## cubic GeSe
rev-vdW-DF2 results
volume: 22.4 Å³ per atom
experiment: GeSe (Pnma): volume = 22.91 Å³/atom (diffraction)

## Sc2Bi2AsCl [P3m1]
PBE+D3(BJ) results
volume: 25.1 Å³ per atom

## β-GaSe [P63/mmc]
PBE+D3(BJ) results
density: 5.032 g/cm³
mean distance to the nearest neighbour: 2.460 Å
lattice constant a: 3.771 Å
lattice constant c: 15.94 Å
shortest distance from Ga to another atom: 2.443 Å
experiment: density = 5.03 g/cm³ (hexagonal), a = 3.75 Å (β)

## K3AgCr2O8 [P-3m1], [0001], [1-100] shear strain component = +1.12%
DFT (PBE) results
remark: doubtful: the cell may not be fully relaxed
hole mass (harmonic mean over directions): 5.601 m_e
energy relative to the unstrained cell: 0.054 meV/atom
shear stress: 0.095 GPa

## orthorhombic NiSi [Pnma], (001) biaxial strain, ε = -1.5%
LAK results
density of states within about 0.2 eV of the Fermi level: 0.254 states/eV per atom

## MgFeCr4O8 [Imm2], +0.75% strain applied along the [100] axis
DFT (PBE) results
magnetic moment: 0.29 μB per atom

## CuBSe2 [P3m1]
DFT (PBE) results
remark: without LO-TO splitting
highest zone-center phonon: 642 cm⁻¹

## RhCuAl2 [P4/mmm], (001) biaxial strain, ε = +2%
WC results
density of states within about 0.2 eV of the Fermi level: 0.352 states/eV per atom
mean Fermi velocity: 6.206 10⁵ m/s